At the MACE-MPA-0 (machine-learned potential) level, InBiSi2O7 (C2) shows a volume of 13.2 Å³/atom.

According to HSEsol, Sc2Ni9Ga (P4/mmm) has a net magnetic moment of 0.20 μB/atom.

At the DFT-LDA level, Zr4NiGa (P4/mcc) (at 12 GPa) shows a density of states within about 0.4 eV of the Fermi level of 1.141 states/eV per atom.

According to r2SCAN meta-GGA, NiPd2Co (I4/mmm) (remark: doubtful: it relaxed to a cell whose proportions differ from the given one's by over 8%) has a lowest optical phonon at the zone centre (negative if imaginary) of 135.8 cm⁻¹.

At the MS1 level, Pb2GeSe4 (P21/m) (remark: doubtful: it includes the strain energy of another functional's geometry) shows a formation energy of -0.36 eV/atom.

According to r2SCANh, Bi2Si2O7 (Fd-3m) has a theoretical band gap of 3.77 eV.

According to BLYP, Al4Zr3C6 (R-3m) has a density of states within about 0.4 eV of the Fermi level of 0.166 states/eV per atom.

According to HSE06+D3, C10H10F6ClN2P (C2/m) (+4.5% shear strain between [100] and [010]) (remark: doubtful: the differences between the cells may be largely numerical noise or rounding) has a theoretical smallest direct gap of 5.456 eV.

According to vdW-DF-cx, Al5N3P2 (I4/mmm) (remark: doubtful: it includes the strain energy of another functional's geometry) has a formation energy of -0.61 eV/atom.

At the EAM (force field) level, Pt5Ni3 (I-4m2) shows a shear modulus (Hill average) of 63.93 GPa, a Young's modulus (Hill average) of 175.9 GPa, an elastic constant C11 of 289.9 GPa, an elastic constant C12 of 210.1 GPa, an elastic constant C13 of 207.0 GPa and an elastic constant C33 of 287.1 GPa.

According to PET-OMAD-S (machine-learned potential), L12 PdCu3 (Pm-3m) (-1% uniaxial strain along [001]) has a volume of 12.2 Å³/atom. In the lab, unstrained PdCu3 (Pm-3m) shows a volume of 12.56 Å³/atom (diffraction).

At the r2SCAN meta-GGA level, TaZn3 (I4/mmm) shows a bulk modulus of 138 GPa.